First-principles data

Ga4TeSe3 (P3m1) (+1% biaxial strain in the (0001) plane, other dimensions held) was studied in GW (G0W0 from PBE), where its theoretical band gap equals 0.95 eV.
thortveitite-type YPS (+2% uniaxial strain along [001]) was studied in HSE06@PBE, where its theoretical band gap equals 6.70 eV.
CsH2SbO4 (P21) (-2.25% biaxial strain in the (001) plane, other dimensions held) was studied in GGA-PBE, where its theoretical band gap equals 2.77 eV.
Within optB88-vdW, WMoSe6 (Pmma) (at 2 GPa) is found to have a theoretical band gap of 0.00 eV.
Experiment gives unstrained BP (F-43m) a band gap of 2.2 eV (powder, optical spectroscopy). c-boron monophosphide (-3% uniaxial strain along [110]) was studied in PBE+D3(BJ), where its theoretical band gap equals 0.93 eV.
GaAlBN3 (P3m1) was studied in PBE0, where its theoretical band gap equals 5.31 eV.
Within r²SCAN+rVV10, LuSH (P4/nmm) is found to have a theoretical band gap of 0.66 eV.
Within PBE+D2, FeRu (P4/mmm) (remark: doubtful) is found to have a theoretical band gap of 0.00 eV.
An atomically thin sheet of zirconium(IV) molybdate was studied in RPBE, where its theoretical band gap equals 3.02 eV.
As measured, Ir (fcc, Fm-3m) at ambient pressure has a band gap of 0 eV (a metal, no gap). Within GGA-PBEsol, fcc iridium (at 5 GPa) is found to have a theoretical band gap of 0.00 eV.
When unstrained Li2ZrTeO6 (R3) is measured, the band gap is 4.06 eV. Li2ZrTeO6 (R3) (+0.8% biaxial strain in the (0001) plane) was studied in PBE0, where its theoretical band gap equals 5.27 eV.
Within HSE, GaAlN2 (Pmc21) (-1% uniaxial strain along [010]) is found to have a theoretical band gap of 4.43 eV.
alpha-salt of tartar was studied in HSE06@PBE, where its theoretical band gap equals 5.34 eV.
Within GGA-PBEsol, tungsten diarsenide (C2/m) (on the lattice of NbAs2) is found to have a theoretical band gap of 0.00 eV.
MoRuN2 (P3m1) (at 15 GPa) was studied in r²SCAN, where its theoretical band gap equals 0.00 eV.
lithium tellurite (Cc) (-0.5% biaxial strain in the (100) plane) was studied in PBE0@PBE, where its theoretical band gap equals 4.58 eV.
Within HSE, Bi5Sb3 (R3m) (at 4.5 GPa) is found to have a theoretical band gap of 0.00 eV.
Measurements on unstrained Sb2Se1.5Te1.5 (alloy) find an optical gap of 0.09 eV (optical properties). Within r²SCAN+D3(BJ), Sb4Se3Te3 (P-1) (+2% biaxial strain in the (001) plane, other dimensions held) (remark: doubtful: the gap is so narrow that the bands may be crossed or inverted) is found to have a theoretical band gap of 0.06 eV.
Within r²SCAN, BaMgOS (Cmcm) is found to have a theoretical band gap of 3.02 eV.
GeSb2S4 (R3m) (+1.5% biaxial strain in the (0001) plane, other dimensions held) was studied in rev-vdW-DF2, where its theoretical band gap equals 0.15 eV.
Within r²SCAN, AlGaZnO4 (R3m) is found to have a theoretical band gap of 2.53 eV.
HfNb2N3 (Immm) was studied in GGA-PBE, where its theoretical band gap equals 0.00 eV.
Within PBE0@PBE, GeZnO2 (Pmn21) is found to have a theoretical band gap of 3.65 eV.
Within GGA-PBE, HfTi4Se10 (P-3m1) (+0.8% biaxial strain in the (0001) plane) is found to have a theoretical band gap of 0.00 eV.
As measured, unstrained Ti2AlN (MAX phase, P63/mmc) has a band gap of 0 eV (a metal, no gap). Ti2AlN (P63/mmc) (-1% biaxial strain in the (0001) plane) was studied in GGA-PBEsol, where its theoretical band gap equals 0.00 eV.
Within HSE06@PBE, arsenic(V) fluoride (I4/m) (+0.5% biaxial strain in the (001) plane) is found to have a theoretical band gap of 5.78 eV.
Ti2PdZn (P4/mmm) (-1% biaxial strain in the (001) plane) was studied in vdW-DF, where its theoretical band gap equals 0.00 eV.
HfTi3 (P4/mmm) was studied in r²SCAN, where its theoretical band gap equals 0.00 eV.
As measured, NaBr (Fm-3m) has a band gap of 7.5 eV (NaCl structure, approximate value). Within PBEsol0, NaCl-type sodium bromide is found to have a theoretical band gap of 5.99 eV.
Mn2CoNi (Pmmm) (+1% biaxial strain in the (001) plane) was studied in AM05, where its theoretical band gap equals 0.00 eV.
In the lab, NaCl (Fm-3m) shows a band gap of 8.8 eV (single crystal, approximate, from Wannier-Mott exciton series limit). rock-salt NaCl (Fm-3m) was studied in GGA-PBE, where its theoretical band gap equals 4.98 eV.
CdGeBr6 (R3) (on the lattice of CdSnBr6) was studied in PBE0@PBE, where its theoretical band gap equals 3.05 eV.